{"compound": "Pd2Cu", "space_group": "P63/mmc", "method": "TPSS", "DOS within ~0.2 eV of E_F [states/eV per atom]": 1.064}
{"compound": "MoPt2Au2", "space_group": "P-3m1", "method": "EAM (force field)", "volume per atom [Å³ per atom]": 16.0}
{"compound": "ordered In0.5Ga0.5S0.25Se0.75", "space_group": "Pm", "method": "PET-OMat-S+D3(BJ) (machine-learned potential)", "remark": "without LO-TO splitting", "highest Γ-point phonon frequency [1/cm]": 286}
{"compound": "Ti2NbMoN2", "space_group": "P4mm", "method": "HSEsol", "remark": "doubtful: the cells may differ in a second way, such as a distortion that only some of them made, so their differences needn't come from the stated change", "mixing energy relative to TiMoN and TiNbN in the P4/nmm structure [meV per atom]": 46.25}
{"compound": "Zr6AgIn", "space_group": "Pm-3", "method": "PBEsol", "remark": "without LO-TO splitting", "highest Γ-point phonon frequency [1/cm]": 243}
{"compound": "Sn2Pb2CGe3", "space_group": "Pmm2", "method": "LDA", "E_form [eV per atom]": 0.52}
{"compound": "PtSO4", "space_group": "I-4", "method": "optB86b-vdW", "remark": "doubtful", "hole effective mass (harmonic mean over directions) [m_0]": 2.403}
{"compound": "PbSnSSe", "space_group": "P2/m", "system": "-0.8% (010) biaxial strain", "method": "r2SCAN", "lowest optical phonon frequency at Γ (imaginary shown as negative) [1/cm]": -83.68}
{"compound": "CoIn2", "space_group": "I4/mcm", "method": "PET-OMat-S (machine-learned potential)", "Hill-averaged shear modulus G_H [GPa]": 36.98, "Young's modulus E in the Hill approximation [GPa]": 94.43, "single-crystal elastic constant C11 [GPa]": 123.3, "single-crystal elastic constant C12 [GPa]": 59.16, "single-crystal elastic constant C13 [GPa]": 42.65, "single-crystal elastic constant C33 [GPa]": 104.2}
{"compound": "NbAsP", "space_group": "P4/nmm", "method": "PET-OMat-S (machine-learned potential)", "single-crystal elastic constant C44 [GPa]": 81.07, "VRH Poisson's ratio": 0.255, "aggregate compressional wave velocity V_P [km/s]": 6.207, "aggregate shear-wave velocity V_S [km/s]": 3.558, "θ_D from elastic constants [K]": 464.5}
{"compound": "CaGaAlSe2S2", "space_group": "P21", "system": "+1.6% biaxial strain in the (010) plane", "method": "PBEsol", "remark": "without LO-TO splitting", "highest Γ-point phonon frequency [1/cm]": 437}
{"compound": "ZnTe", "space_group": "P6422", "system": "+2.4% biaxial strain in the (11-20) plane, other dimensions held", "method": "WC", "remark": "without LO-TO splitting", "highest Γ-point phonon frequency [1/cm]": 198, "experiment": "unstrained ZnTe (zinc blende, F-43m): highest zone-centre phonon = 177 cm⁻¹ (single crystal, 300 K, off-resonance Raman)"}
{"compound": "ordered AuTe0.5S0.5", "space_group": "Cmc21", "method": "HSE06", "remark": "doubtful: it relaxed to a cell whose proportions differ from the given one's by over 8%", "volume per atom [Å³ per atom]": 26.0}
{"compound": "LiAl2NbO6", "space_group": "R3", "method": "HSE06", "theoretical minimum direct energy gap [eV]": 5.165}
{"compound": "ordered NbGa0.5Al1.5", "space_group": "R-3m", "method": "HSE06", "E_form [eV per atom]": -0.32}
{"compound": "SrNbNO2", "space_group": "P4mm", "method": "HSE06", "theoretical minimum direct energy gap [eV]": 3.535, "experiment": "SrNbNO2 (alloy, I4/mcm): band gap = 1.9 eV (optical absorption edge)"}